Crystal & Symmetry & System & measured & Method & Remark & Result \\
\hline
WMoSe$_{4}$ & - & freestanding sheet & - & DFT (PBEsol) & - & ionization energy 5.20 eV \\
HfPtSi & F$\bar{4}$3m, #216 & - & - & DFT (PBE) & - & mean electron mass 1.07 m_e \\
HfWO$_{5}$ & Pmn2$_{1}$, #31 & under biaxial strain of -1% in the (010) plane & - & DFT-LDA & - & longest distance from W to its first shell of neighbours 2.115 Å; strain normal to the (010) plane 0.511 % \\
CrVS$_{4}$ & Imma, #74 & at 2 GPa & - & r2SCAN meta-GGA & - & net moment 0.47 μB/atom \\
CdZn2STe2 & Cm & - & - & r2SCAN meta-GGA & - & lowest optical phonon at the zone centre (negative if imaginary) 44.92 cm⁻¹ \\
Hf$_{2}$CS MAX phase & - & - & - & DFT (PBEsol) & - & volume 14.6 Å³/atom \\
ScInN$_{2}$ & R$\bar{3}$m, #166 & - & - & PET-MAD-S 1.6 (machine-learned potential) & without LO-TO splitting & top optical phonon 643 cm-1 \\
SrFe$_{2}$P$_{2}$ & I4/mmm, #139 & same cell size and shape as SrFe$_{2}$As$_{2}$ & - & DFT (PBEsol) & - & resistivity times mean free path, ρλ (along c) 20.53 10⁻¹⁶ Ω m² \\
TaWMo & I4mm & - & - & EAM (force field) & - & volume 16.4 Å³/atom \\
silicon dioxide (SiO$_{2}$) & R32, #155 & - & SiO2 (P42/mnm): highest zone-centre phonon 966.2 cm⁻¹ (Raman) & PBE+D3 & without LO-TO splitting & top optical phonon 1128 cm-1 \\
Mg$_{2}$CdZnTe$_{4}$ & P3m1, #156 & ordered P3m1 structure with 20% unlike-atom pairs & - & r2SCAN meta-GGA & - & calculated band gap 1.70 eV \\
Ba$_{6}$Cr$_{2}$W$_{3}$O$_{18}$ & R$\bar{3}$m, #166 & - & - & PBE+U & - & lattice constant a 5.761 Å; lattice constant c 42.41 Å \\